First-principles data

* Li2LaCu (space group F-43m): GGA-PBEsol E$_{form}$ 0.12 eV atom⁻¹
* CaLu2O4 (space group Fd-3m): r2SCAN meta-GGA Debye velocity v$_{D}$ 2.98 km s⁻¹, max. P-wave velocity V$_{P}$ over all directions 5.54 km s⁻¹, speed of the slowest acoustic mode in its slowest direction 2.18 km s⁻¹, acoustic impedance Z (polycrystal) 37.8 MRayl, minimum lattice thermal conductivity at 300 K (Cahill model) 0.87 W/mK
* Li2OsTaO6 (space group R3): r2SCAN meta-GGA net magnetization 0.00 μ_B/atom
* Hf$_{2}$Zr (space group Pmmm, No. 47): r2SCAN meta-GGA E$_{form}$ 0.00 eV atom⁻¹
* Rb$_{4}$N$_{5}$(N$_{3}$)I$_{2}$ (space group Amm2, No. 38): r2SCAN+rVV10 net magnetization 0.00 μ_B/atom
* Cs$_{3}$Co$_{3}$FeO$_{8}$ (space group P$\bar{4}$, No. 81): r2SCAN+U decomposition energy (negative if stable) 44 meV atom⁻¹
* Sc2Zr2NS3 (space group R3m): r2SCAN meta-GGA E$_{form}$ -1.95 eV atom⁻¹
* SrSb$_{3}$ (space group C2/m, No. 12): r2SCAN+rVV10 net magnetization 0.00 μ_B/atom
* BOF (space group Amm2): HSE06 hybrid DFT calculated minimum direct band gap 8.99 eV
* YZnSi (space group I4$_{1}$md, No. 109): r2SCAN meta-GGA shear modulus G 68 GPa, modulus of elasticity in tension 164 GPa
* Rb2HfZr3O9 (space group R3m): r2SCAN meta-GGA V/N 15.4 Å³ per atom
* Th$_{2}$PtSi$_{3}$ (space group P6/mmm, No. 191): r2SCAN meta-GGA E$_{form}$ -1.01 eV atom⁻¹
* FrTaCl$_{6}$ (space group P6$_{3}$mc, No. 186): DD-r2SCANH with spin-orbit coupling smallest vertical gap relative to the band gap E$_{g}$, both from DD-r2SCANH 0.00 eV
* SrMg$_{2}$Pd (space group Cmcm, No. 63): r2SCAN meta-GGA net magnetization 0.00 μ_B/atom
* Bi$_{2}$CoMnO$_{6}$ (space group R3, No. 146): HSE06 hybrid DFT V/N 12.0 Å³ per atom
* Cs$_{12}$Ag$_{6}$F$_{19}$ (space group P2$_{1}$/m, No. 11): r2SCAN meta-GGA (remark: the magnetic order is undecided) maximum on-site magnetic moment 0.50 Bohr magnetons, spontaneous magnetization 0.01 T
* PdRhTe$_{2}$I$_{2}$ (space group C2/m, No. 12): r2SCAN+rVV10 net magnetization 0.00 μ_B/atom
* CuTaS3 (space group Pnma): HSE06 hybrid DFT calculated band gap E$_{g}$ 1.06 eV; vs experiment: band gap 1.24 eV (photoluminescence)
* RbYCl4 (space group P2/c): r2SCAN0 calculated minimum direct band gap 7.61 eV, mass density 2.54 g cm⁻³
* InAlP$_{2}$ (space group Cm, No. 8): HSEsol E$_{form}$ -0.51 eV atom⁻¹
* La$_{2}$CI$_{2}$ (space group R$\bar{3}$m, No. 166): r2SCAN+D4 calculated minimum direct band gap 0.57 eV
* Li$_{3}$Mn$_{2}$SnAs (space group P4mm, No. 99), start: HSE06: spin-polarised G₀W₀@HSE06 HSE06+G0W0 offset of the lowest empty d level above the conduction band minimum 0.77 eV
* Pd$_{2}$SiS$_{4}$ (space group P4/nmm, No. 129): HSE06 hybrid DFT calculated minimum direct band gap 2.17 eV
* Mn3O4 (space group I41/amd): GGA-PBE V/N 11.3 Å³ per atom; vs experiment: volume 11.22 Å³/atom (diffraction)